{"formula": "AsMgNa", "sg": "F-43m, No. 216", "xc": "PET-OMAD-S+D3(BJ) (machine-learned potential)", "mean atomic volume [Å³/atom]": 22, "experiment": "AsMgNa (P4/nmm): volume 23.18 Å³/atom (diffraction)"}
{"formula": "OTl2", "sg": "P-3m1, No. 164", "xc": "HSE06", "theoretical band gap [eV]": 0.9}
{"formula": "CuKSe", "sg": "Cmcm, No. 63", "xc": "PBEsol", "E_form [eV atom⁻¹]": -0.6}
{"formula": "tetragonal GeO2", "xc": "OFR2", "mean atomic volume [Å³/atom]": 9, "experiment": "volume 9.20 Å³/atom (diffraction)"}